Computed values

crystal  space group  system  functional  remark  result  lab value
GaBr3  P21/c, No. 14  -  HSE06  -  lattice parameter a 9.473 Å; unit-cell parameter b 6.331 Å; c-axis lattice parameter 11.953 Å; β angle 108.39 deg  -
Y3Fe5O12  Ia-3d, No. 230  -  HSE06+D3  -  lattice parameter a 12.287 Å  a = 12.34 Å (garnet, powder, X-ray diffraction)
CaI2  P-3m1, No. 164  r2SCAN+rVV10 optimized structure  DD-r2SCANH with spin-orbit coupling  -  calculated min. direct gap 6.14 eV  -
zircon-type ScPO4  -  -  BLYP  without LO-TO splitting  ω_max(Γ) 1008 cm⁻¹  -
monoclinic CuF2  -  -  r2SCAN+D3  -  E_form -1.81 eV atom⁻¹  formation enthalpy = -542.7 kJ/mol (298 K)
Heusler Ni2NbSn  -  -  r2SCAN  -  average volume per atom 14.5 Å³ per atom  volume = 14.74 Å³/atom (diffraction)
MoI2  Cmce, No. 64  -  PET-OMat (a learned potential that was trained on PBE), at its own relaxed structure and not DFT's  -  E_form -0.40 eV atom⁻¹  formation enthalpy = -105 kJ/mol, or -0.363 eV/atom
Cr2N  P-31m, No. 162  -  HSEsol  -  average volume per atom 10.5 Å³ per atom  volume = 9.97 Å³/atom (diffraction)